Calculated properties

Compound; Space group; Case; Method; Result; observed
ZnCuY; C2/m; -; DFT-PBEsol; bulk resistivity at room temperature 33.5 uOhm cm; -
InLaSi; Pmmm; -; DFT-r2SCAN; "theoretical density 6.106 g/cm^3; mean nearest-neighbour (NN) spacing 2.776 Å; unit-cell edge length a 4.421 Å; unit-cell edge length b 4.451 Å; unit-cell edge length c 7.788 Å; mean distance d_avg of the 3 nearest atoms from the In site 2.640 Å"; -
WOCl4 (tungsten(VI) oxytetrachloride); I4; -; vdW-DF-cx; volume 21.6 Å³/atom; volume = 23.94 Å³/atom (diffraction)
GeGa2O4; Ama2; +2% biaxial strain in the (010) plane; DFT-PBEsol; "wavenumber of the lowest-lying optical phonon at the Brillouin zone centre (negative if imaginary) 40.28 1/cm; mean electronic dielectric constant ε∞ 3.903; isotropically averaged refractive index n(λ → ∞) 1.976"; -
AgK3Cl4; Cmmm; on the lattice of K3NaCl4; DD-PBE0; calculated direct band gap 6.620 eV; -
Mg3SSe2; Immm; -1% biaxial strain in the (001) plane; DFT-r2SCAN; "unit-cell edge length a 3.759 Å; unit-cell edge length b 5.326 Å; unit-cell edge length c 11.47 Å; theoretical density 3.802 g/cm^3; mean nearest-neighbour (NN) spacing 2.638 Å; shortest Se–neighbor distance in the first coordination shell 2.665 Å"; -
PbSe2 (lead diselenide); Pa-3; -; DFT-r2SCAN; volume 31.5 Å³/atom; -
SnCdLi2TeSe3; Cm; -; DFT-r2SCAN; CBM effective mass 0.19 m₀; -